DFT results

compound; symmetry; system; expt.; theory; remark; result
GeSb2Se2Te2; -; two-dimensional (2D) nanosheet; -; HSE06@PBE; doubtful; IP 4.93 eV
(10-10) PbCdTe2 surface; R-3m, #166; slab thickness = 3.9 Å; -; r²SCAN; -; electron affinity (EA) 4.00 eV
(001) α-trititanium pentaoxide surface; -; slab thickness = 5.0 Å; -; PBE; -; electron affinity (EA) 3.76 eV
iron monoboride (FeB); Pnma, #62; (001) face, slab thickness = 9.9 Å; -; r²SCAN; -; "near-Fermi-level density of states (DOS, window half-width ≈ 0.2 eV) 0.510 states/eV per atom; degree of spin polarisation around EF -40.34 %; max. atomic spin moment ms 2.506 μ_B"
BiSbSe2Te; R3m, #160; two-dimensional (2D) nanosheet, N = 2 layers; -; PBE+D3(BJ); -; IP 5.30 eV
Ni3IrSi4; Pm, #6; neutral Ir_Ni (site 2 of 3), calculated in a cell of 32 atoms; -; PBEsol; -; "average outward relaxation of the first-neighbor shell around the defect 0.039 Å; maximum host-atom displacement Δr_max 0.065 Å"
CoNiSi2; P21, #4; neutral V_Si (next to 4 Co, 3 Ni and 6 Si), calculated in a cell of 32 atoms; -; PBE; -; near-Fermi-level density of states (DOS, window half-width ≈ 0.4 eV) 0.351 states/eV per atom
SrMgCuSb2; P3m1; (11-20) surface, 6.7 Å film; -; PBEsol; -; near-Fermi-level density of states (DOS, window half-width ≈ 0.2 eV) 0.254 states/eV per atom
(100) ordered Mg0.8Zn0.2O surface; C2/m, #12; slab thickness = 12.9 Å; -; PBEsol; -; electron affinity (EA) 4.12 eV
(11-20) Sc2CSe surface; R-3m, #166; slab thickness = 7.0 Å; -; PBE; -; specific surface energy 1.37 J/m²
Ge2STe; R3m; (11-20) surface, 4.0 Å film; -; PBE; -; electron affinity (EA) 3.93 eV
ZrPtS2Se2; Pm, #6; -; -; HSE06@PBE; -; theoretical lowest direct band-gap energy E_dir 1.314 eV
CoNi3; I4/mmm, #139; -; -; MEAM (force field); -; "single-crystal elastic constant C44 126.1 GPa; VRH Poisson's ratio 0.294; longitudinal sound velocity vl (polycrystalline) 5.997 km/s; transverse sound velocity vt of the polycrystalline aggregate 3.240 km/s; θD from elastic constants 484.3 K"
α-stannous selenide; Pnma, #62; two-dimensional (2D) nanosheet, N = 4 layers; SnSe (orthorhombic (GeS-type, Pnma)): ionisation energy = 4.92 eV ((100) face, XPS secondary cut-off); LAK; -; IP 4.47 eV
(110) zinc-blende Si0.5Ge0.5 surface; -; 9.8 Å slab, dangling bonds saturated with H; -; PBE; -; electron affinity (EA) 3.39 eV
MoSi2-type Au2Al; -; -; -; PBEsol; -; "lattice parameter a 3.323 Å; lattice parameter c 8.764 Å; ρ_calc 14.44 g/cc; average nearest-neighbor distance 2.722 Å; shortest interatomic contact 2.722 Å"
WMoS4; C2/m; sheet, 2 layers; -; PBE+D3(BJ); -; energy of cleavage 0.56 J/m²
BiSbI6; R3, #146; two-dimensional (2D) nanosheet, N = 3 layers; -; HSE06@PBE; -; electron affinity (EA) 3.71 eV
(100) ordered W0.5Mo0.5Si2 surface; C2/m, #12; slab thickness = 15.6 Å; -; PBE; doubtful: it includes the strain energy of another functional's geometry; specific surface energy 2.54 J/m²
(10-10) NiAs-type SnCu surface; P63/mmc, #194; slab thickness = 14.6 Å; -; PBE; -; specific surface energy 0.74 J/m²
ScSbSeTe2; Cm; Sn substituting for Sc (9-fold site), 1 in 6; -; B3LYP; doubtful; total magnetic moment per cell 1 μ_B
yttrium orthoscandate (YScO3); R3c, #161; neutral Y_Sc, calculated in a cell of 30 atoms; -; PBEsol; -; "average outward relaxation of the first-neighbor shell around the defect 0.100 Å; maximum host-atom displacement Δr_max 0.138 Å"
(100) C38-type manganese aluminum germanide surface; -; slab thickness = 9.6 Å; -; PBEsol; -; total magnetic moment per atom 0.74 Bohr magnetons per atom
nickel monosilicide (NiSi); Pmmn, #59; (001) face, slab thickness = 4.7 Å; -; PBE; -; near-Fermi-level density of states (DOS, window half-width ≈ 0.2 eV) 0.361 states/eV per atom
WVS2Te2; P3m1, #156; Br_Te (next to 3 V), 1-in-8 replacement; -; PBE+D3(BJ); -; "lattice parameter a 3.314 Å; lattice parameter c 12.56 Å; ⟨d⟩ from the doped site to its 3 NNs 2.558 Å; relative change in volume per atom -0.984 %"
RuTi; -; thin film exposing the (110) face, ~9 Å thick, outermost Ru replaced by Ir; -; LDA; -; "average nearest-neighbor distance 2.573 Å; separation of the outermost nuclei along the surface normal 6.655 Å; substituent–host NN distance in the slab 2.524 Å"
ordered W0.5Mo0.5N; P3m1, #156; S_N (site 3 of 4), 1-in-16 replacement; -; r²SCAN; -; near-Fermi-level density of states (DOS, window half-width ≈ 0.4 eV) 0.388 states/eV per atom
(001) TaNO surface; C2/m, #12; slab thickness = 6.4 Å; -; PBE; -; specific surface energy 1.07 J/m²
LaLuN2; P4/mmm; -; -; rSCAN; -; theoretical electronic band gap 0.00 eV
Ta2ZrN3; P-62m; (10-10) surface, 4.6 Å film; -; optB88-vdW; doubtful: it includes the strain energy of another functional's geometry; specific surface energy 3.22 J/m²
indium monoantimonide (InSb); P3m1, #156; neutral In_Sb, calculated in a cell of 36 atoms; -; B3LYP; -; max. atomic spin moment ms 0.000 μ_B
Cd4Se3S; Pm-3m; neutral Se vacancy, 32-atom cell, from the pure elements; -; PBEsol; doubtful: it includes the strain energy of another functional's geometry; defect formation energy 1.98 eV